| Formula | Space group | System | observed | Functional | Remark | Result |
|---|---|---|---|---|---|---|
| Pd2Te2IBr3 | Pm | - | - | HISS+SOC | - | computed smallest direct gap 0.968 eV |
| rock-salt SrS | Fm-3m | +0.8% uniaxial strain along [111] | unstrained SrS (NaCl type, Fm-3m): smallest direct gap = 4.83 eV (single crystal, 2 K, direct gap at X point) | mBEEF | - | computed smallest direct gap 3.799 eV |
| LiLa2NbO6 | P21/c | +3% shear strain between [001] and [010] | - | r2SCAN | - | computed smallest direct gap 4.011 eV |
| ScKPo2 | P63/mmc | - | - | PBEsol | - | computed smallest direct gap 1.011 eV |
| hexagonal La2O3 | - | -1.5% uniaxial strain parallel to [11-20] | La2O3 (C-form, Ia-3): optical gap = 5.6 eV (film, onset of strong absorption, UV absorption edge) | PBEsol | - | computed smallest direct gap 3.861 eV |
| rutile TiO2 | P42/mnm | - | smallest direct gap = 3.2 eV (rutile) | HISS | - | computed smallest direct gap 4.100 eV |
| Hf2N2Se | P-3m1 | - | - | r2SCAN | - | computed smallest direct gap 2.197 eV |
| trigonal AgC2N3 | P3121 | +1% uniaxial strain along [1-100] | - | PBEsol+D3 | - | computed smallest direct gap 3.318 eV |
| AlGa2As3 | I-4m2 | - | - | HSE06 | - | computed smallest direct gap 1.767 eV |
| Mg3ZnO4 | C2/m | - | - | HSE06 | - | computed smallest direct gap 5.625 eV |
| AlGa3SbAs3 | Pmm2 | - | - | HSE06 | - | computed smallest direct gap 1.058 eV; hole mass (harmonic mean over directions) 0.158 m_e |
| Al2Ga4Sb3As3 | P-4m2 | - | - | LAK | - | computed smallest direct gap 0.879 eV |
| AuAsS2 | Pm | keeping the AuPS2 lattice | - | BEEF-vdW | - | computed smallest direct gap 0.568 eV |
| MgCu2GeSeTe3 | Cm | - | - | r2SCAN | - | computed smallest direct gap 0.387 eV |
| hexagonal LiO | P63/mmc | +4.5% shear strain between [0001] and [11-20] | unstrained LiO (P63/mmc): optical gap = 3.0 eV (powder, 295 K, UV/Vis diffuse reflectance) | PBE0 | - | computed smallest direct gap 5.137 eV |
| Ba3In2O6 | I4/mmm | +4.5% shear strain between [110] and [001] | - | HSE06 | - | computed smallest direct gap 2.880 eV; energy relative to the unstrained cell 4.560 meV/atom; shear stress 1.880 GPa |
| TaPO5 | P4/nmm | keeping the TaSbO5 lattice | - | DD-r²SCANH+SOC | - | computed smallest direct gap 5.606 eV |
| RbCuS | I4/mmm | started as I4/mmm | - | r2SCAN | - | computed smallest direct gap 2.026 eV |
| PtZrS4 | Cm | - | - | HISS | doubtful | computed smallest direct gap 0.877 eV |
| Zn2CdS3 | R3m | - | - | AM05+U | - | computed smallest direct gap 1.728 eV |
| C6N4 | P21/c | external pressure of 0.5 GPa | - | HSEsol | - | computed smallest direct gap 2.980 eV |
| AlScCs2Te4 | C2 | +2% (001) biaxial strain | - | HSE06 | - | computed smallest direct gap 2.926 eV |
| ordered Ge0.25Si0.75 | Cmcm | - | - | PBEsol | - | computed smallest direct gap 0.437 eV |
| chalcopyrite AlCuS2 | - | - | band gap = 3.5 eV (chalcopyrite, 298 K) | PBEsol | - | computed smallest direct gap 1.734 eV |
| CdCN2 | R-3m | -1% (0001) biaxial strain | - | r²SCAN+D3(BJ)-ATM | - | computed smallest direct gap 2.872 eV |
| TlCdPCl6 | P312 | - | - | HSE06 | - | computed smallest direct gap 3.576 eV |
| CuYOTe | P4/nmm | external pressure of 5 GPa | - | HSE06 | - | computed smallest direct gap 2.805 eV |
| PNO | I212121 | - | - | mTASK | - | computed smallest direct gap 7.675 eV |
| Ag2ZnSiS4 | Pc | +1.5% biaxial strain in the (010) plane | unstrained Ag2ZnSiS4 (monoclinic, Pc): band gap = 3.28 eV (direct) | r²SCAN+D3(BJ)-ATM | - | computed smallest direct gap 2.324 eV |
| ordered AlP0.75As0.25 | Amm2 | (010) in-plane biaxial strain of -4.5%, no out-of-plane cell relaxation | - | WC | - | computed smallest direct gap 0.722 eV |
| AlGa4InSb6 | P3m1 | - | - | HSE06 | - | computed smallest direct gap 0.539 eV |
| Al2MgSe4 | I-42m | +1.5% (001) biaxial strain | - | LDA | - | computed smallest direct gap 2.001 eV |